Task: estimate the revPBE result for FeCoB2 [Pmn21] (-1.5% biaxial strain in the (010) plane, other dimensions held).
Answer: magnetic moment per atom 0.29 μB per atom

Task: estimate the HSE06 result for Ba2BiVO6 [P4/mmm].
Answer: magnetic moment per atom 0.13 μB per atom

Q: What does PBE+U give for Cu2MnF8 [P2_1/c]?
A: The magnetic moment per atom is 0.46 μB per atom.

Task: estimate the HSE06 result for copper chromium disulfide (CuCrS2) [R3m] (+3% (0001) biaxial strain).
Answer: magnetic moment per atom 0.75 μB per atom

Task: estimate the PBE result for iron palladium (FePd) [R-3m].
Answer: magnetic moment per atom 1.61 μB per atom
In experiments on FePd (alloy, Fm-3m), the saturation moment per atom is 1.685 μB (magnetic induction).

Q: What does PBEsol give for Sr2MnCoO6 [P4/mmm] (uniaxial [110] strain of -3%, laterally clamped)?
A: The magnetic moment per atom is 0.51 μB per atom.

Task: estimate the LDA result for VPtSe4 [P-3m1].
Answer: magnetic moment per atom 0.20 μB per atom

Task: estimate the rev-vdW-DF2 result for SnReS3Se [P3m1].
Answer: magnetic moment per atom 0.15 μB per atom

Task: estimate the RPBE result for MnRuO3 [R3c] (+1% (0001) biaxial strain) (remark: doubtful).
Answer: magnetic moment per atom 0.60 μB per atom

Q: What does r2SCAN+rVV10 give for Mo2ReS6 [P3m1] (pressure: 2 GPa) (remark: doubtful)?
A: The magnetic moment per atom is 0.10 μB per atom.

Task: estimate the LDA result for Fe3NiO [Pm-3m].
Answer: magnetic moment per atom 1.45 μB per atom

Task: estimate the PBE+U result for Ca2FeAl2O6 [P1].
Answer: magnetic moment per atom 0.35 μB per atom

Task: estimate the AM05 result for CoPdB [Ima2].
Answer: magnetic moment per atom 0.22 μB per atom

Q: What does PBE+rVV10L give for L12 NiPt3 [Pm-3m] ((110) in-plane biaxial strain of -3.6%, no out-of-plane cell relaxation)?
A: The magnetic moment per atom is 0.00 μB per atom.

Q: What does PBE give for TaMnB4 [P6_3mc] (alternating spin-up and spin-down (0001) planes)?
A: The magnetic moment per atom is 0.00 μB per atom.

Q: What does PW91 give for KNaNiF4 [Fmm2]?
A: The magnetic moment per atom is 0.00 μB per atom.

Task: estimate the r2SCAN result for a free-standing 2D crystal of VNi3Te8 (in-plane ε_xx = ε_yy = +2.25%).
Answer: magnetic moment per atom 0.15 μB per atom

Task: estimate the PBE result for Co2AgAl [P-6m2].
Answer: magnetic moment per atom 0.50 μB per atom

Task: estimate the PBEsol result for Sr2CrGeO6 [Fm-3m].
Answer: magnetic moment per atom 0.20 μB per atom

Q: What does PBEsol give for Mg4VN4 [P-43m] ((110) in-plane biaxial strain of +2.4%, no out-of-plane cell relaxation)?
A: The magnetic moment per atom is 0.11 μB per atom.

Task: estimate the AM05 result for Sr2CaRu3O9 [P4/mmm].
Answer: magnetic moment per atom 0.34 μB per atom

Task: estimate the PW91 result for CdMn4S5 [R-3m] (-0.75% (0001) biaxial strain).
Answer: magnetic moment per atom 1.73 μB per atom

Q: What does TPSS give for thallium manganese fluoride (TlMnF3) [Pm-3m] (uniaxial strain ∥ [001]: +0.75%)?
A: The magnetic moment per atom is 0.00 μB per atom.

Q: What does LDA give for NiFe [Pmmn] (-1% biaxial strain in the (001) plane)?
A: The magnetic moment per atom is 1.53 μB per atom.
As measured, unstrained NiFe (alloy, Fm-3m) has a saturation moment per atom of 1.64 μB (magnetic induction).

Q: What does LDA give for Mn3SnAs [R-3m] (remark: not the ground state)?
A: The magnetic moment per atom is 0.00 μB per atom.

Task: estimate the LDA result for VZr3SSe7 [P3m1].
Answer: magnetic moment per atom 0.09 μB per atom

Q: What does PBE+U give for V7FeO12F4 [Amm2]?
A: The magnetic moment per atom is 0.62 μB per atom.

Task: estimate the r2SCAN result for CoNi2Cu2 [R3m] (+0.75% biaxial strain in the (0001) plane).
Answer: magnetic moment per atom 0.59 μB per atom

Q: What does PBE give for Fe5SiC [Cmcm]?
A: The magnetic moment per atom is 1.31 μB per atom.

Q: What does BLYP give for ordered Ta0.5Nb0.5Co2 [R-3m] (ferromagnetic configuration)?
A: The magnetic moment per atom is 0.00 μB per atom.

Q: What does PBE give for RuCo [P3m1]?
A: The magnetic moment per atom is 0.60 μB per atom.

Q: What does r2SCAN give for B2 cobalt aluminide [Pm-3m] (remark: doubtful)?
A: The magnetic moment per atom is 0.05 μB per atom.